Calculated properties

crystal; symmetry; case; method; result; measured
MgVO3; R-3; non-spin-polarized; r2SCAN+D3(BJ)-ATM; volume 9.7 Å³/atom; MgVO3 (Cmmm): volume 13.88 Å³/atom (diffraction)
Sc2HfNiCu2Al3; Amm2; +3.6% (001) biaxial strain; SCAN; calculated band gap 0.00 eV; -
wolframite-type MgWO4; P2/c; +1% biaxial strain in the (001) plane, other dimensions held; HSE06 hybrid DFT; calculated band gap 4.86 eV; MgWO4 (P2/c): optical gap 4.17 eV (at an unstated temperature, by ultraviolet–visible spectroscopy, on a sample made by solid-state reaction)
Mo3Rh2Ni; P-6m2; -; DFT (PBEsol); lowest optical phonon at the zone centre (negative if imaginary) 71.29 cm⁻¹; -